crystal  symmetry  system  theory  volume [Å^3/atom]  expt.
SbNS2F6  C2/m  at 1 gigapascals  PET-OMat-S+D3(BJ) (machine-learned potential)  16.0  -
LaMn2Ge2  Fmmm  -  r2SCAN meta-GGA  20.1  -
MgAg2GeS4  I-42m  -  DFT (PBEsol)  21.8  -
Ti3Ru3GeSi2  P-62m  -  r2SCAN meta-GGA  14.5  -
Ga4N3Sb  P3m1  -  DFT (PBEsol)  15.2  -
CaH4Se2Br2  C2/m  -  AM05  24.6  -
Hf2AlSi2  Immm  -  r2SCAN meta-GGA  16.6  -
Pd3Au  I4/mmm  at 4 gigapascals  EAM (force field)  15.0  -
Cu4SeO  P-43m  -  vdW-DF3-opt1  17.1  -
Tl2PdHgF6  C2/m  -  DFT (PBEsol)  17.4  -
InGa3Te3S  P3m1  -  r2SCAN+D3(BJ)  29.5  -
LaPdNiZn  R3m  -  r2SCAN meta-GGA  19.3  -
InGaSTe  P1  -  HSE06+D3  29.0  -
Nb3WAl2  P4/mmm  -  r2SCAN meta-GGA  16.8  -
Mg2TiO4  Pbam  -  PET-MAD-S 1.6 (machine-learned potential)  10.2  -
AuLaO2  P6_3/mmc  -  r2SCAN meta-GGA  16.0  -
scheelite LuNbO4  I4_1/a  -  HSE06 hybrid DFT  11.9  -
BaPd2As2  P4/mmm  -  DFT (PBEsol)  21.2  -
RuIr3  Pm-3m  -  OFR2  13.9  -
CsY2TlTe4  P-6m2  -  B3PW91  37.5  -
c-Zr3N4  -  (110) plane strained biaxially by +1%  r2SCAN meta-GGA  11.3  unstrained Zr3N4 (I-43d): volume 10.94 Å³/atom (diffraction)
BaMgTe2  P4/mmm  -  PET-OMAD-S (machine-learned potential)  35.3  -
ordered MgSe0.5Te0.5  I-42d  (001) plane strained biaxially by -1.2%  MACE-MPA-0 (machine-learned potential)  30.1  -
Ba2SmZrO6  C2/m  -  HSE06 hybrid DFT  15.5  -
ordered Ga0.5Al0.5N  P-4m2  -  DFT (PBEsol)  10.9  -
rocksalt ZnO  -  uniaxial [001] strain of +1%  DFT (PBEsol)  9.8  unstrained ZnO (P63mc): volume 11.90 Å³/atom (298 K, diffraction)
Zr2TiRh9  P-3m1  -  r2SCAN+SOC  14.8  -
Hf2CSe MAX phase  -  -  DFT (PBEsol)  15.4  -
InAu5Al  P4/mmm  -  DFT (PBEsol)  18.0  -
monoclinic WP2  -  uniaxial [100] strain of +3%  HSEsol  14.5  unstrained WP2 (C2/m): volume 14.60 Å³/atom (diffraction)
CsRb2NbSe3Te  Cm  -  HSE06 hybrid DFT  40.7  -
In2Al3P2Sb3  R3m  at 1 gigapascals  r2SCAN+SOC  27.4  -